Simulation summary

With r2SCAN+U, we obtain for Ba2NiPtO6 (No. 11) a surface energy weighted by Wulff facet area fractions of 0.78 J/m2, an area fraction of the dominant facet family in the Wulff shape of 48 %, an equilibrium morphology flatness of 1.01, an elongation ratio of the Wulff shape of 2.8, a particle sphericity from the Wulff construction of 0.81 and a formation energy E_f of 5 nm NPs of -1.741 eV per atom.
Calculations on VO2 (No. 63) with r2SCAN+U yield a volume of 11.9 Å³ per atom. Experiment gives VO2 (P21/c) a volume of 9.84 Å³/atom (diffraction).